Within r²SCAN, MgLaRhSi2 (space group F222) is found to have a Debye temperature ΘD from the average sound velocity of 414.0 K. AlIn3O4 (space group Amm2) was studied in r²SCAN, where its Debye temperature ΘD from the average sound velocity equals 305.7 K. Within r²SCAN, YAgSTe (space group P2₁, no. 4) is found to have a Debye temperature ΘD from the average sound velocity of 240.6 K. In2AlN2As (space group Imm2) was studied in SevenNet-0 (machine-learned potential), where its Debye temperature ΘD from the average sound velocity equals 281.8 K. Within SevenNet-0 (machine-learned potential), Sc₅Al₃Ir₄Co₂Ni₂ (space group Pm, no. 6) is found to have a Debye temperature ΘD from the average sound velocity of 235.7 K. Within PBEsol+U, BaSrZrTiO₆ (space group F4̄3m, no. 216) is found to have a Debye temperature ΘD from the average sound velocity of 591.6 K. Within MACE-MPA-0 (machine-learned potential), Ni₆Co₅Al (space group Immm, no. 71) is found to have a Debye temperature ΘD from the average sound velocity of 511.8 K. Within PBEsol, LaSi (lanthanum monosilicide) (space group Cmcm, no. 63) is found to have a Debye temperature ΘD from the average sound velocity of 325.7 K. When LaSi (Pnma) is measured, the Debye temperature is 317 K (ceramic, calorimetric, heat capacity). Within PBEsol, ordered SrSe₀.₈Te₀.₂ (space group I4/m, no. 87) is found to have a Debye temperature ΘD from the average sound velocity of 252.7 K. SrIr (space group Pnma, no. 62) was studied in PET-OMat-S (machine-learned potential), where its Debye temperature ΘD from the average sound velocity equals 178.5 K. Ti5CuNi2 (space group I4/mmm) was studied in EAM (force field), where its Debye temperature ΘD from the average sound velocity equals 321.6 K. LaNiRuGe2 (space group F222) was studied in PBEsol, where its Debye temperature ΘD from the average sound velocity equals 359.1 K. LaY₂Lu₃N₆ (space group C2/m, no. 12) was studied in PET-MAD-S 1.6 (machine-learned potential), where its Debye temperature ΘD from the average sound velocity equals 498.8 K. Within PBEsol, InTiO₂ (space group C2/m, no. 12) is found to have a Debye temperature ΘD from the average sound velocity of 390.8 K. Within PBEsol, Ti₂ZrNi₄Si₄ (space group Immm, no. 71) is found to have a Debye temperature ΘD from the average sound velocity of 603.4 K. Within HSE06, AgCuGa₂Te₂Se₂ (space group C2, no. 5) is found to have a Debye temperature ΘD from the average sound velocity of 223.9 K. CaAgCu₃Ni (space group Cm, no. 8) was studied in SevenNet-0 (machine-learned potential), where its Debye temperature ΘD from the average sound velocity equals 294.5 K. Ba3In2O4S2 (space group I4/mmm) was studied in PBEsol, where its Debye temperature ΘD from the average sound velocity equals 293.8 K. Within PET-OMat-S (machine-learned potential), VW₃Pd₂ (space group P4mm, no. 99) is found to have a Debye temperature ΘD from the average sound velocity of 257.8 K. Within PBEsol, Ti₄CO₅ (space group C2/m, no. 12) is found to have a Debye temperature ΘD from the average sound velocity of 670.0 K. Zr₄RuRh₃ (space group Amm2, no. 38) was studied in PET-OMAD-S (machine-learned potential), where its Debye temperature ΘD from the average sound velocity equals 312.9 K. Within r²SCAN, Sc₂ZrO (space group Cmmm, no. 65) is found to have a Debye temperature ΘD from the average sound velocity of 452.6 K. FeCo₃B₂ (space group Fmm2, no. 42) was studied in MACE-MPA-0 (machine-learned potential), where its Debye temperature ΘD from the average sound velocity equals 649.5 K. Within rigid-ion Morse (force field), Ba5CaO6 (space group C2/m) is found to have a Debye temperature ΘD from the average sound velocity of 290.2 K.